Simulation summary

CdHgSSe [R3m], -0.5% uniaxial strain parallel to [0001] by DFT-r2SCAN (remark: without LO-TO splitting) → highest Γ-point phonon frequency 258 cm⁻¹
GaVO4 [Cmmm] by DFT (LDA) → directional harmonic mean hole mass ⟨1/mh*⟩⁻¹ 1.754 m_0
NbWAl10 [P312], under biaxial strain of -1.5% in the (0001) plane by DFT-PBE (remark: doubtful) → density of states N(E) averaged over approximately EF ± 0.4 eV 0.303 states/eV per atom
HfTaCSi [R3m] by SevenNet-l3i5 (machine-learned potential) → bulk elastic modulus 172 GPa
WS2 [P63/mmc], -0.5% biaxial strain in the (0001) plane by PET-OMat-S+D3(BJ) (machine-learned potential) → strain energy 0.752 meV/atom, ⟨σ∥⟩ (tension positive) -1.384 GPa
W5Co3Pt2 [P4/mmm] by DFT-PBEsol → density of states N(E) averaged over approximately EF ± 0.2 eV 0.659 states/eV per atom
Al2SeS [P-6m2] by GW (G₀W₀@PBE) → calculated direct band gap 3.279 eV
Rb2CsScF6 [I4/m], under biaxial strain of +2.4% in the (110) plane by DFT-r2SCAN → CBM effective mass 0.52 m_0
GaAlO3 [Pmn21], under biaxial strain of +0.5% in the (001) plane by DFT-PBE → CBM effective mass 0.38 m_0
Ti6GaAs [P-6m2], +2% (0001) biaxial strain, out-of-plane dimension fixed by DFT-PBEsol → mean nearest-neighbor separation 2.798 angstrom, shortest center-to-vertex distance in the Ga coordination polyhedron 2.804 angstrom, longest Ga–neighbour distance in the first coordination sphere 2.860 angstrom
fluorite-type CoSi2 by AM05 → volume per atom 12.4 Å3/atom [expt.: volume 12.87 Å³/atom (diffraction)]
ZrVS4 [P-6m2], under biaxial strain of +0.5% in the (0001) plane by HSE03 → maximum local spin moment 1.200 μ_B
MnPdNi2 [Pmmm], lattice fixed to that of MnFeNi2 by DFT (LDA) → density of states N(E) averaged over approximately EF ± 0.4 eV 1.169 states/eV per atom, maximum local spin moment 2.612 μ_B
Ta4AlC3 [P63/mmc], under biaxial strain of +2.4% in the (0001) plane by DFT-PBEsol → volume per atom 13.0 Å3/atom [expt.: unstrained Ta4AlC3 (P63/mmc): volume 12.64 Å³/atom (293 K, diffraction)]
Sr3CdFe2O6 [C2/m], under biaxial strain of +0.8% in the (100) plane by DFT-PBE → magnetization M 0.55 μB per atom
NbWTiVO8 [Cm] by DFT (LDA) → magnetization M 0.12 μB per atom
alpha-SrSi2, -4.5% (111) biaxial strain, out-of-plane dimension fixed by PET-OMat-S (machine-learned potential) → frequency of the lowest Γ-point optical mode (negative values denote imaginary frequencies) 85.01 cm⁻¹
CsCl-type RhMg [Pm-3m] by DFT-PBE → calculated VBM–CBM gap 0.00 eV
InSe, sheet by LAK → ionization potential 6.18 eV
TaHfS3Te [P3m1], external pressure of 0.5 GPa by DFT-PBEsol → calculated VBM–CBM gap 0.00 eV
alpha-Zr [P63/mmc] by DFT (LDA) → density of states N(E) averaged over approximately EF ± 0.2 eV 1.056 states/eV per atom
YCd2 [P6/mmm], under biaxial strain of +3% in the (11-20) plane by PW91 → density of states N(E) averaged over approximately EF ± 0.2 eV 0.781 states/eV per atom, mean Fermi velocity ⟨vF⟩ 4.952 10⁵ m/s
NbW4C5 [P-6m2] by DFT-r2SCAN (remark: doubtful: it includes the strain energy of another functional's geometry) → ΔHf -0.22 eV/atom
Pb3Ge2Te5 [R-3m] by PET-OMat-S (machine-learned potential) → G_VRH 23.99 GPa, Hill Young's modulus EH 60.86 GPa, elastic modulus C11 73.81 GPa, elastic modulus C12 21.99 GPa, elastic modulus C13 34.59 GPa, elastic modulus C33 64.04 GPa
In3GaSe2S2 [P3m1], external pressure of 6 GPa by PBE+D3(BJ) → frequency of the lowest Γ-point optical mode (negative values denote imaginary frequencies) 33.36 cm⁻¹
ReMoO6 [P4/mmm], +2% uniaxial strain along [100], other dimensions held by rev-vdW-DF2 → calculated VBM–CBM gap 0.00 eV
GeSi3 [R3m], under biaxial strain of -1.5% in the (0001) plane by PET-OMat-S (machine-learned potential) → volume per atom 20.6 Å3/atom
natrite (Na2CO3), under biaxial strain of +2% in the (010) plane by HSE06@PBE → calculated direct band gap 5.907 eV
NaLiBa6N2 [P-6m2], +3% biaxial strain in the (0001) plane, other dimensions held by MACE-MPA-0 (machine-learned potential) → strain energy 5.220 meV/atom, ⟨σ∥⟩ (tension positive) 0.611 GPa
InAlPAs [R3m], under biaxial strain of +2% in the (10-10) plane by PET-MAD-S 1.6 (machine-learned potential) → volume per atom 24.9 Å3/atom
MgZn3S4 [Pm], +1.2% uniaxial strain parallel to [010] by DFT-PBEsol → strain energy 0.637 meV/atom, uniaxial stress (tension positive) 0.943 GPa
CuCl2, sheet, uniaxially strained in-plane by -3%, normal to a shortest lattice vector by PBEsol+U (remark: doubtful: it relaxed to a cell whose proportions differ from the given one's by over 8%) → maximum local spin moment 0.562 μ_B, strain energy 1.708 meV/atom, uniaxial stress (tension positive) -0.465 N/m